1. silver(I) nitrite (AgNO₂) in #44: rev-vdW-DF2 mean electron mass 1.59 m_e
2. indium monobismuthide (InBi) in #59: DFT-r2SCAN volume 29.9 Å³/atom; vs expt.: InBi (P4/nmm): volume 29.88 Å³/atom (diffraction)